In the lab, undoped YAl3B4O12 (R32) shows an optical gap of 7.5 eV (ultraviolet transmission cutoff). Calculations on an In_Al center in YAB (YAl3B4O12) in R32 (1 out of 6) with r2SCAN+rVV10 (remark: doubtful: the cell isn't fully relaxed) yield a calculated widest gap in the density of states around EF of 5.838 eV and a calculated E_gap (HOMO-LUMO) of 5.838 eV.
Calculations on PbCd4S3Se2 in C2/m with HSE06 yield a calculated widest gap in the density of states around EF of 1.029 eV and a calculated E_gap (HOMO-LUMO) of 1.029 eV.
Experiment gives undoped MgSe (zinc blende, F-43m) a band gap of 4.05 eV (300 K). With HSE06, we obtain for a Cr_Mg center in B3 MgSe (6.25% Cr substitution) (remark: doubtful: differences from other cells or methods may come from unequal k-meshes, smearings or other settings) a calculated widest gap in the density of states around EF of 1.228 eV and a calculated E_gap (HOMO-LUMO) of 1.136 eV.
Calculations on a neutral Zn vacancy in CdZnGeO4 in Cmcm (28-atom cell) with r2SCAN+D3(BJ) yield a calculated widest gap in the density of states around EF of 1.932 eV and a calculated E_gap (HOMO-LUMO) of 0.000 eV.
Calculations on SrPbSe2 in P4/mmm with HSE06 yield a calculated widest gap in the density of states around EF of 1.330 eV and a calculated E_gap (HOMO-LUMO) of 1.330 eV.
With HISS, we obtain for a neutral Se vacancy (site 3 of 3) in HfSn2Se6 in P-3m1 (36-atom cell) a calculated widest gap in the density of states around EF of 0.885 eV and a calculated E_gap (HOMO-LUMO) of 0.885 eV.
Calculations on a Mg_Cu center in strontium copper tantalum sulfide (SrCuTaS4) in P2_1/m (1 out of 4) with DD-RSH-CAM yield a calculated widest gap in the density of states around EF of 2.117 eV, a calculated E_gap (HOMO-LUMO) of 1.721 eV, a total spin magnetic moment of the cell of 1 Bohr magnetons and a largest atomic spin magnetic moment of 0.495 Bohr magnetons.
Calculations on Ag2CdSnSTe3 in Cm with HISS (remark: doubtful) yield a calculated widest gap in the density of states around EF of 1.017 eV.
Measurements on Ga0.6Al0.4As (alloy, F-43m) find a band gap of 1.92 eV (film, 296 K, band-edge photoluminescence peak energy, composition by AES). With LDA, we obtain for a Zn_Ga center (site 2 of 2) in ordered Ga0.6Al0.4As in I-4m2 (1 out of 9) a calculated widest gap in the density of states around EF of 0.828 eV and a calculated E_gap (HOMO-LUMO) of 0.000 eV.
Calculations on a neutral O vacancy (site 10 of 12) in W2CrTeO12 in P1 (32-atom cell) with DD-r2SCANH yield a calculated widest gap in the density of states around EF of 2.908 eV and a calculated E_gap (HOMO-LUMO) of 2.908 eV.
With HISS, we obtain for K2CuSb in Cmcm a calculated widest gap in the density of states around EF of 1.899 eV and a calculated E_gap (HOMO-LUMO) of 1.899 eV.
Calculations on SrRuP2O8 in C2/m with CAM-B3LYP (remark: doubtful) yield a calculated widest gap in the density of states around EF of 5.357 eV.
With r2SCAN, we obtain for an Ag_Cr (q = 0) center in rubidium silver chromium chloride (Rb2AgCrCl6) in Fm-3m (40-atom simulation cell) (remark: doubtful) a calculated widest gap in the density of states around EF of 0.973 eV.
Calculations on Ga2Al5GeSb8 in C2 (middle pair) with PBEsol yield a calculated widest gap in the density of states around EF of 0.257 eV and a calculated E_gap (HOMO-LUMO) of 0.000 eV.
With HSE06, we obtain for a sheet of As2Te3 a calculated widest gap in the density of states around EF of 0.938 eV and a calculated E_gap (HOMO-LUMO) of 0.938 eV.
With HSE06, we obtain for indium tin gallium fluoride (InSnGaF6) in P3 a calculated widest gap in the density of states around EF of 3.926 eV and a calculated E_gap (HOMO-LUMO) of 3.926 eV.
Calculations on a neutral Ni vacancy in Cu2NiSnO4 in P2/m (32-atom cell) with HISS yield a calculated widest gap in the density of states around EF of 1.358 eV, a calculated E_gap (HOMO-LUMO) of 0.000 eV, a total spin magnetic moment of the cell of 4 Bohr magnetons and a largest atomic spin magnetic moment of 1.764 Bohr magnetons.
With PBEsol+U, we obtain for In substituting for Cd (site 1 of 3) in Mg2Cd3ZnS6 in P3m1 (1 in 12) (remark: doubtful: the moment doesn't fit the electron count, so bands are partly filled on this k-mesh) a calculated widest gap in the density of states around EF of 1.202 eV and a calculated E_gap (HOMO-LUMO) of 0.000 eV.
With LDA, we obtain for a Si_i (q = 0) center in ordered Ge1.5Si1.5N4 in P-6 (28-atom simulation cell) a calculated widest gap in the density of states around EF of 2.746 eV and a calculated E_gap (HOMO-LUMO) of 0.192 eV.
Calculations on a Li_Pt center in rubidium platinum telluride (Rb2PtTe2) in C2/m (1 out of 7) with DD-PBE0 yield a calculated widest gap in the density of states around EF of 1.365 eV, a calculated E_gap (HOMO-LUMO) of 0.300 eV and a largest atomic spin magnetic moment of 0.083 Bohr magnetons.
Calculations on Cu substituting for Mg in MgB4 in Pnma (1 in 8) with PBEsol yield a calculated widest gap in the density of states around EF of 0.207 eV and a calculated E_gap (HOMO-LUMO) of 0.000 eV.
With DD-r2SCANH, we obtain for Na substituting for Li in Li2H6PtO6 in P-3 (1 in 6) a calculated widest gap in the density of states around EF of 5.640 eV and a calculated E_gap (HOMO-LUMO) of 5.640 eV.
In experiments on undoped LaBr3 (P63/m), the band gap is 5.9 eV. With evGW@r2SCAN, we obtain for a Se_Br center in hexagonal LaBr3 (1 out of 18) a calculated widest gap in the density of states around EF of 3.095 eV and a calculated E_gap (HOMO-LUMO) of 2.911 eV.
Calculations on strontium cadmium oxide (Sr2CdO3) in Imm2 with r2SCAN yield a calculated widest gap in the density of states around EF of 2.045 eV and a calculated E_gap (HOMO-LUMO) of 2.045 eV.